[SCAN+rVV10] NiCuAl4 in P3m1, -3% biaxial strain in the (10-10) plane, other dimensions held: electronic density of states near the Fermi level (within about 0.2 eV) = 0.296 states/eV per atom
[DFT (r2SCAN)] β-nickel monoaluminide: electronic density of states near the Fermi level (within about 0.2 eV) = 0.404 states/eV per atom, avg. Fermi velocity v_F = 7.499 10⁵ m/s, G_VRH = 84.19 GPa, polycrystalline Young's modulus (Hill) = 219.2 GPa, ΔE relative to the CuPt-type structure = -275.1 meV atom⁻¹, shear sound speed (polycrystalline) = 3.724 km s⁻¹ [measured: shear modulus = 71.5 GPa (B2, 298 K), Young's modulus = 188 GPa]
[optPBE-vdW] Zr2WAl in P4/mmm, on the lattice of Ti2WAl: electronic density of states near the Fermi level (within about 0.2 eV) = 0.583 states/eV per atom, avg. Fermi velocity v_F = 4.450 10⁵ m/s, G_VRH = 79.95 GPa, polycrystalline Young's modulus (Hill) = 215.3 GPa, C11 = 318.9 GPa, C12 = 213.5 GPa
[BEEF-vdW] Fe-Ga-Tl compound Fe₆GaTl in P4/mmm, tetragonal: electronic density of states near the Fermi level (within about 0.2 eV) = 0.486 states/eV per atom, DOS spin polarization near E_F = -56.57 %, maximum spin magnetic moment on a single atom = 2.496 μ_B
[TM] Ta2TiMoSi4 in Pmm2, +1% uniaxial strain along [010]: electronic density of states near the Fermi level (within about 0.2 eV) = 0.425 states/eV per atom
[DFT (r2SCAN)] hafnium nickel silicide (HfNi₂Si₂) in I4/mmm, tetragonal, uniaxial strain ε = +1.5% along [100]: electronic density of states near the Fermi level (within about 0.2 eV) = 0.472 states/eV per atom, energy relative to the unstrained structure = 1.591 meV atom⁻¹, uniaxial tensile stress (negative in compression) = 2.812 GPa
[DFT (LDA)] Ba-Pd compound Ba₄Pd in Pm3̄m, cubic, in the Ba₄Ni lattice: electronic density of states near the Fermi level (within about 0.2 eV) = 0.853 states/eV per atom, G_VRH = 10.75 GPa, polycrystalline Young's modulus (Hill) = 28.92 GPa, C11 = 48.27 GPa, C12 = 22.62 GPa, C44 = 9.55 GPa
[WC] Co-Cu compound CoCu₂ in P3̄m1, trigonal: electronic density of states near the Fermi level (within about 0.2 eV) = 0.775 states/eV per atom, avg. Fermi velocity v_F = 3.997 10⁵ m/s, DOS spin polarization near E_F = -54.71 %, maximum spin magnetic moment on a single atom = 1.579 μ_B
[DFT (PBEsol)] Pd-Ag-Cu compound Pd₃Ag₂Cu₂ in C2/m, monoclinic: electronic density of states near the Fermi level (within about 0.2 eV) = 0.369 states/eV per atom, G_VRH = 48.76 GPa, polycrystalline Young's modulus (Hill) = 133.2 GPa, ν (Hill average) = 0.366, longitudinal wave velocity of the polycrystalline aggregate = 4.571 km s⁻¹, shear sound speed (polycrystalline) = 2.104 km s⁻¹
[DFT (PBEsol)] V2AuAl in I4/mmm, on the lattice of Ta2AuAl: electronic density of states near the Fermi level (within about 0.2 eV) = 0.938 states/eV per atom, avg. Fermi velocity v_F = 2.727 10⁵ m/s, G_VRH = 44.46 GPa, polycrystalline Young's modulus (Hill) = 113.3 GPa, C11 = 106.6 GPa, C12 = 82.10 GPa
[PBEsol+SOC] Sc-Fe-Pd compound Sc₄FePd in P4/mmm, tetragonal: electronic density of states near the Fermi level (within about 0.2 eV) = 0.868 states/eV per atom
[TM] Zn-Ti-Ga compound ZnTiGa₂ in P4/mmm, tetragonal: electronic density of states near the Fermi level (within about 0.2 eV) = 0.267 states/eV per atom, avg. Fermi velocity v_F = 7.110 10⁵ m/s
[DFT (PBEsol)] PuI3, sheet (remark: doubtful): electronic density of states near the Fermi level (within about 0.2 eV) = 2.151 states/eV per atom, DOS spin polarization near E_F = 100 %
[r²SCAN+rVV10] hafnium molybdenum selenide (Hf₂MoSe₆) in C2/m, monoclinic: electronic density of states near the Fermi level (within about 0.2 eV) = 0.348 states/eV per atom, DOS spin polarization near E_F = 85.30 %, maximum spin magnetic moment on a single atom = 1.832 μ_B
[DFT (r2SCAN)] CmPt₂ in Fd3̄m, cubic: electronic density of states near the Fermi level (within about 0.2 eV) = 0.396 states/eV per atom, DOS spin polarization near E_F = 20.19 %, maximum spin magnetic moment on a single atom = 6.884 μ_B
[hybrid DFT (HSE06)] Ir-Co-Pt-Al compound Ir₂Co₃PtAl₂ in Pmmm, orthorhombic, under biaxial strain of -0.5% in the (001) plane: electronic density of states near the Fermi level (within about 0.2 eV) = 0.252 states/eV per atom, DOS spin polarization near E_F = -24.59 %, maximum spin magnetic moment on a single atom = 2.147 μ_B
[DFT (PBEsol)] Co-Pd compound CoPd₇ in Fm3̄m, cubic: electronic density of states near the Fermi level (within about 0.2 eV) = 1.643 states/eV per atom, DOS spin polarization near E_F = -50.41 %, G_VRH = 70.33 GPa, polycrystalline Young's modulus (Hill) = 189.3 GPa, C11 = 260.6 GPa, C12 = 176.3 GPa
[DFT (PBEsol)] niobium nickel silicide (NbNiSi₃) in Cmmm, orthorhombic, uniaxial strain ε = -1.6% along [001]: electronic density of states near the Fermi level (within about 0.2 eV) = 0.510 states/eV per atom, energy relative to the unstrained structure = 2.142 meV atom⁻¹, uniaxial tensile stress (negative in compression) = -3.037 GPa
[DFT (r2SCAN)] indium aluminum arsenide (InAl₃As₄) in I4/mmm, tetragonal: electronic density of states near the Fermi level (within about 0.2 eV) = 0.444 states/eV per atom
[DFT (r2SCAN)] TiW2Al6 in C222, at 3 GPa: electronic density of states near the Fermi level (within about 0.2 eV) = 0.714 states/eV per atom
[DFT (PBEsol)] osmium copper oxide (OsCuO₃) in R3̄, rhombohedral: electronic density of states near the Fermi level (within about 0.2 eV) = 0.789 states/eV per atom
[DFT (r2SCAN)] zinc tin telluride (Zn₂SnTe₃) in P3̄m1, trigonal: electronic density of states near the Fermi level (within about 0.2 eV) = 0.155 states/eV per atom, G_VRH = 27.00 GPa, polycrystalline Young's modulus (Hill) = 69.63 GPa, C11 = 90.21 GPa, C12 = 38.51 GPa, C13 = 36.93 GPa
[HLE17] molybdenum rhenium sulfide (MoReS₄) in P6̄m2, hexagonal, under 1 GPa: electronic density of states near the Fermi level (within about 0.2 eV) = 0.429 states/eV per atom, DOS spin polarization near E_F = 70.09 %, maximum spin magnetic moment on a single atom = 0.808 μ_B
[DFT (PBEsol)] RuCo5Cu2 in Immm: electronic density of states near the Fermi level (within about 0.2 eV) = 1.245 states/eV per atom, DOS spin polarization near E_F = -43.30 %, maximum spin magnetic moment on a single atom = 1.552 μ_B
[DFT (PBEsol)] hafnium germanide (Hf₃Ge₂) in P4/mbm, tetragonal: electronic density of states near the Fermi level (within about 0.2 eV) = 0.692 states/eV per atom
[DFT (LDA)] tin antimonide (SnSb₃) in R3̄m, rhombohedral: electronic density of states near the Fermi level (within about 0.2 eV) = 0.312 states/eV per atom
[DFT (r2SCAN)] lanthanum zinc silicide (LaZnSi₂) in P2₁/m, monoclinic, uniaxial strain ε = -0.75% along [100]: electronic density of states near the Fermi level (within about 0.2 eV) = 0.328 states/eV per atom, energy relative to the unstrained structure = 0.298 meV atom⁻¹, uniaxial tensile stress (negative in compression) = -0.541 GPa
[OFR2] Ta-Ru-In compound TaRu₂In in Fm3̄m, cubic (remark: doubtful: the average over energy may be far from the value at the Fermi level itself, and can even change the other way): electronic density of states near the Fermi level (within about 0.2 eV) = 0.153 states/eV per atom
[DFT (PBEsol)] La-Au-Cu-Pt compound La₂Au₂CuPt₃ in Cm, monoclinic, under biaxial strain of +2.4% in the (001) plane (remark: doubtful): electronic density of states near the Fermi level (within about 0.2 eV) = 0.366 states/eV per atom
[rVV10] CrIrTe in Cmcm: electronic density of states near the Fermi level (within about 0.2 eV) = 0.436 states/eV per atom, G_VRH = 43.60 GPa, polycrystalline Young's modulus (Hill) = 104.0 GPa, ν (Hill average) = 0.193
[PBEsol+SOC] scandium iridium cobalt germanide (ScIrCoGe) in F4̄3m, cubic: electronic density of states near the Fermi level (within about 0.2 eV) = 0.342 states/eV per atom, maximum spin magnetic moment on a single atom = 0.955 μ_B, maximum absolute site-resolved orbital moment m_orb = 0.018 μ_B
[DFT (PBEsol)] USn in I41/amd: electronic density of states near the Fermi level (within about 0.2 eV) = 2.267 states/eV per atom, avg. Fermi velocity v_F = 1.626 10⁵ m/s, DOS spin polarization near E_F = 57.44 %, maximum spin magnetic moment on a single atom = 2.068 μ_B, energy difference ΔE with respect to the P4/mmm phase = -3.54 meV atom⁻¹